## MoReS2Se2 (Cm, #8)
PBE+rVV10L results
density of states within about 0.2 eV of the Fermi level: 0.415 states/eV per atom

## orthorhombic antimony(III) selenide (Pnma, #62), nanosheet, 1 layer
rev-vdW-DF2 results
ionization energy: 5.39 eV
experiment: Sb2Se3 (orthorhombic, Pbnm setting, Pnma): ionisation energy 5.13 eV ((100) face, XPS valence band edge and secondary electron cut-off)

## Pd4S4SeTe3 (P1, #1)
PBEsol results
mean electron effective mass: 0.47 m_e

## HfO4Sn, film, in (010) orientation,, about 7 Å thick ({100} on the underlying tetragonal axes), with Se for the outermost O
PBEsol results
mean distance to the nearest neighbour: 2.144 Å
height between the outermost atoms: 8.561 Å
distance from a replaced site to the nearest atom of the rest of the film: 2.486 Å

## Cs2NO11Os4 (C2, #5), middle pair
r2SCAN+SOC results
density of states within about 0.4 eV of the Fermi level: 0.475 states/eV per atom

## PdPtZn2 (Pmmm, #47), (110) surface, 4.4 Å film
PBEsol results
surface energy: 1.48 J/m2

## Si2CGe (R3m), (11-20) surface, 6.7 Å film
CHGNet 0.3.0 (machine-learned potential) results
surface energy: 0.65 J/m2

## alpha-ThSi2-type strontium disilicide, (100) surface, 4.4 Å film
rev-vdW-DF2 results
theoretical band gap: 0.00 eV
experiment: bulk SrSi2 (P4332): band gap 0.04 eV (polycrystal, electrical transport)

## Ga3Nb (I4/mmm, #139)
PET-OMAD-S (machine-learned potential) results
volume: 15.5 Å³/atom
experiment: volume 15.69 Å³/atom (diffraction)

## Hf3TiO8 (I-42m), neutral O vacancy (4-fold site), 24-atom cell
LDA results
remark: doubtful: the result may have an error that comes from the set-up or the analysis
mean outward shift of the defect site's first shell of neighbours: -0.157 Å

## N2O3Ti3 (Cmcm, #63)
PBE results
theoretical widest gap near the Fermi level: 1.529 eV
theoretical gap between filled and empty levels: 1.529 eV

## tin(IV) sulfide (SnS2) (Fd-3m, #227), (001) surface, 7.8 Å film
PBE results
remark: doubtful: it includes the strain energy of another functional's geometry
surface energy: 0.36 J/m2

## Al2B2GaN5 (R3m, #160), Ge_Ga, 1 in 4
PBEsol results
lattice constant a: 2.915 Å
lattice constant c: 35.89 Å
mean distance from the doped site to its 4 nearest neighbours: 1.844 Å
change in volume per atom: -0.094 %

## HfS2Se2Ta (P2/m, #10), nanosheet, 2 layers
PBE+D3(BJ) results
cleavage energy: 0.54 J/m2

## As3Ga2In4P3 (Cm, #8)
PBEsol results
formation energy: -0.22 eV/atom

## GeN6Si2Zn3 (P31m, #157), (10-10) surface, 4.7 Å film
PBE results
mean distance to the nearest neighbour: 1.778 Å
distance between the film's outermost nuclei: 3.437 Å
shortest distance between two atoms: 1.641 Å

## zirconium cobalt trihydride (ZrCoH3) (Cmcm, #63)
r2SCAN+rVV10 results
remark: doubtful
volume: 7.9 Å³/atom

## Ga4N6ScY (Cm, #8), Zn_Ga (site 2 of 2), 25% Zn
LDA results
theoretical widest gap near the Fermi level: 2.304 eV
theoretical gap between filled and empty levels: 0.000 eV

## CsCl-type MgRh (Pm-3m), (110) surface, 6.5 Å film
PBEsol results
surface energy: 1.80 J/m2

## Al4TaTi (Amm2, #38), (010) surface, 7.9 Å film
PBE results
mean distance to the nearest neighbour: 2.754 Å
distance between the film's outermost nuclei: 6.236 Å
shortest distance between two atoms: 2.693 Å

## PdSe2 (Pa-3), (001) surface, 12.5 Å film
r²SCAN results
work function: 5.05 eV
experiment: PdSe2 (puckered pentagonal layered, Pbca): work function 4.88 eV (film, 20 layers, Kelvin probe force microscopy)

## BO4Sb (I41/amd, #141), Mo_Sb, 12.5% Mo
r²SCAN results
theoretical widest gap near the Fermi level: 1.724 eV

## ordered In0.4Ga0.6N (C2, #5)
PBEsol results
mean distance from N to its 4 nearest neighbours: 2.034 Å

## In2GaBAlSb5 (C2)
r²SCAN results
formation energy: -0.03 eV/atom

## ScAlN2 (C2/m), (010) surface, 4.5 Å film
PBEsol results
ionization energy: 3.84 eV

## CsRbClI (P4mm), neutral Cl vacancy, 32-atom cell, from the pure elements
r²SCAN results
formation energy: 4.47 eV

## ordered MgBr0.5Cl1.5 (C2/m, #12), nanosheet, 2 layers
HSE06 results
ionization energy: 8.74 eV

## chalcopyrite magnesium silicon diphosphide, Vac_P⁰, 32-atom cell
LDA results
remark: doubtful: the moment doesn't fit the electron count, so bands are partly filled on this k-mesh
net spin moment of the cell: 0.899 μB
largest spin moment on one atom: 0.081 μB

## NiAuSn8 (C222), (010) surface, 17.1 Å film
LDA results
mean distance to the nearest neighbour: 2.666 Å
distance between the film's outermost nuclei: 14.05 Å
shortest distance between two atoms: 2.587 Å

## AlAuC2N4 (C2/m, #12), (010) surface, 6.3 Å film
PBE results
mean distance to the nearest neighbour: 1.410 Å
distance between the film's outermost nuclei: 6.903 Å
shortest distance between two atoms: 1.203 Å

## HSi3, nanosheet, with Cl for the outermost H
PBEsol results
electron affinity: 4.82 eV

## ordered Ta0.5Nb0.5P (Cm, #8), H_i⁰, 36-atom cell, from the pure elements
PET-OMAD-S (machine-learned potential) results
formation energy: -0.08 eV